DFT results

BiPO₄ (space group Cmcm, no. 63), P = 8 GPa by r²SCAN (remark: doubtful: two programs disagree under PBEsol) -> static dielectric constant 28.5
KNaSiF6 (space group P312) by DD-PBE0 -> calculated smallest direct gap 14.15 eV
delafossite LaCuO2 (space group R-3m), -2.4% biaxial strain in the (0001) plane by SCAN+rVV10 -> volume 17.3 Å³/atom; vs experiment: unstrained LaCuO2 (R-3m): volume 18.10 Å³/atom (diffraction)
AgCu7 (space group P4/mmm) by OFR2 -> density of states within about 0.2 eV of the Fermi level 0.295 states/eV per atom
B₄Al₃NP₆ (space group R3m, no. 160) by SevenNet-0 (machine-learned potential) (remark: without LO-TO splitting) -> highest zone-center phonon frequency 849 cm-1
SnPtS₂Se₂ (space group Imm2, no. 44) by GW (G0W0 from r2SCAN) -> calculated band gap 1.29 eV
CaPtN (space group P4₂/mmc, no. 131), +4.5% (110) biaxial strain by r²SCAN -> lowest optical phonon at the zone centre (negative if imaginary) 47.65 cm⁻¹
ordered LiTaSe₀.₅S₁.₅ (space group P3m1, no. 156), -0.75% [11̄00] uniaxial strain by GGA-PBEsol -> static dielectric constant 14.7
KAlSi (space group P6̄m2, no. 187) by r2SCAN+D4 -> formation energy -0.07 eV/atom
SrBe₂As₂ (space group I4/mmm, no. 139) by BEEF-vdW -> calculated band gap 0.73 eV
VNb₂ (space group P3̄m1, no. 164) by GGA-PBEsol -> phonon-limited resistivity at 300 K 31.1 μΩ cm
monoclinic InSe by r2SCAN+D3(BJ) -> volume 26.9 Å³/atom
Cu3Au-type PtCu₃, +3% [110] uniaxial strain by r²SCAN -> calculated band gap 0.00 eV; vs experiment: unstrained PtCu3 (ordered L1_2, Pm-3m): band gap 0 eV (metallic, no gap)
Sr₂MnTeO₆ (space group I4/m, no. 87) by HSE (remark: not the ground state) -> calculated band gap 2.46 eV
InAlSb2 (space group R3m) by optPBE-vdW -> volume 33.6 Å³/atom
Mg₃TaRh₄ (space group R3̄m, no. 166) by HSE (remark: doubtful: it includes the strain energy of another functional's geometry) -> formation energy -0.81 eV/atom